Computed values

Task: estimate the B1WC result for CoPtBr6 (C2/m) (spins alternating (110) planes).
Answer: computed band-gap energy 2.18 eV

Q: What does HSE06 give for K₂CP₂ (#139) (remark: doubtful: it relaxed to a cell whose proportions differ from the given one's by over 8%)?
A: The computed band-gap energy is 2.22 eV.

Q: What does HSE06+D3 give for WS₂ (#187) (+0.75% biaxial strain in the (0001) plane)?
A: The computed band-gap energy is 1.70 eV.
In experiments on WS2 (P-6m2), the optical gap is 2.01 eV (film, 1 layer, A exciton absorption peak).

Q: What does SCAN+rVV10 give for Ta5Mn (Cmmm)?
A: The computed band-gap energy is 0.00 eV.

Q: What does HSE06 give for LiMgPt₃Si (#160)?
A: The computed band-gap energy is 0.00 eV.

Task: estimate the LDA result for TiGeO₄ (#82).
Answer: computed band-gap energy 3.87 eV

Q: What does PBEsol give for Li₃La₃Pd₂PtSi₃ (#44)?
A: The computed band-gap energy is 0.51 eV.

Q: What does PBEsol give for CsRbPdGe₂ (#187)?
A: The computed band-gap energy is 0.34 eV.

Task: estimate the GW (G0W0 from PBE) result for MgPbSSe (P-6m2) (+1.6% biaxial strain in the (0001) plane).
Answer: computed band-gap energy 1.16 eV

Q: What does HSE06 give for Zn₂InSb₂ (#42)?
A: The computed band-gap energy is 0.00 eV.

Q: What does BEEF-vdW give for La₈W₂Te₄SeS (#12) (on the lattice of La8Sb2Te4SeS)?
A: The computed band-gap energy is 0.00 eV.

Task: estimate the HSE06+D3(BJ) result for Br (#64).
Answer: computed band-gap energy 2.56 eV